K₃SbO₄ (P2/c, no. 13), (011) facet; r2SCAN+rVV10; specific surface energy: 0.47 J/m2
ZrPt₆Sn (Fm3̄m, no. 225); r²SCAN; average volume per atom: 16.3 Å3/atom
Mg₆Cd₆Sn₁₂BiP₂₃ (P1, no. 1); HSEsol; computed energy gap: 1.48 eV
ScHfN (P3m1, no. 156); r²SCAN; density: 8.36 g/cm³; atomisation energy per atom: 6.42 eV/atom; DOS at the Fermi level: 0.464 per eV per atom
Zn₂ScTi₂TaO₁₀ (P2₁/c, no. 14); r²SCAN; average volume per atom: 12.1 Å3/atom
LaAgBiSb₃O₁₁ (P23, no. 195); r²SCAN; net magnetic moment μ: 0.00 μ_B/atom
BiSbSe2S2 (Cmc21); vdW-DF-cx; formation energy per atom: -0.28 eV/atom
Ba8Sr8Ca7GdMo8O47N (P1); r2SCAN, with HSE06's ε∞; εs: 26.6
CeYSb₂ (R3̄m, no. 166); the Hubbard-I limit (on PBEsol, with multiplets scaled to measurement); valence of the f ion in the Hubbard-I limit: 3; Hubbard-I charge-transfer energy ΔCT (filled bands → f shell): 4.0 eV
Co₃NiPt₅ (C2, no. 5); r²SCAN; net magnetic moment μ: 0.96 μ_B/atom
Ni₅Zn₂SiB₂ (P4/mbm, no. 127); r²SCAN; formation energy per atom: -0.28 eV/atom
Pt₃Be (Pm3̄m, no. 221); r²SCAN; net magnetic moment μ: 0.00 μ_B/atom
CsInO2 (R-3m); r²SCAN; net magnetic moment μ: 0.00 μ_B/atom
GdCd₇Zn₈SbTe₇Se₈ (R3m, no. 160), (112̄0) facet; r2SCAN+rVV10; specific surface energy: 0.48 J/m2
Pd3Se8 (P1); r²SCAN; density: 5.50 g/cm³; E_hull (compound itself excluded from the hull): 9 meV atom⁻¹; atomisation energy per atom: 3.21 eV/atom
CdZnPBr (Pna21); r²SCAN; density: 4.56 g/cm³; E_hull (compound itself excluded from the hull): 19 meV atom⁻¹; atomisation energy per atom: 2.35 eV/atom
In2GaAlO6 (P-6m2); r²SCAN; bulk modulus: 203 GPa
Fe₅Pt₃ (Cmmm, no. 65); r²SCAN; density: 13.22 g/cm³; E_hull (compound itself excluded from the hull): 32 meV atom⁻¹; atomisation energy per atom: 5.29 eV/atom; DOS at the Fermi level: 0.55 per eV per atom
TbPdTl (P-62m); r²SCAN; density: 11.75 g/cm³; E_hull (compound itself excluded from the hull): -24 meV atom⁻¹; DOS at the Fermi level: 0.77 per eV per atom
ScTi₈N₁₁ (C2/m, no. 12); r²SCAN; atomisation energy per atom: 6.44 eV/atom; DOS at the Fermi level: 0.205 per eV per atom
Na₄TiTeSe₃ (P2₁, no. 4), (101̄) facet; r2SCAN+rVV10; specific surface energy: 0.30 J/m2
SrCa₃Ti₄O₁₂ (Pm, no. 6); r²SCAN; net magnetic moment μ: 0.00 μ_B/atom
NaAgBeSiS₄ (Pc, no. 7); r²SCAN; modulus of rigidity: 22 GPa; Young's modulus: 58 GPa
Ni₄Ta₂O₉ (P3̄c1, no. 165), (0001) facet; r²SCAN; ionization potential (IP): 5.13 eV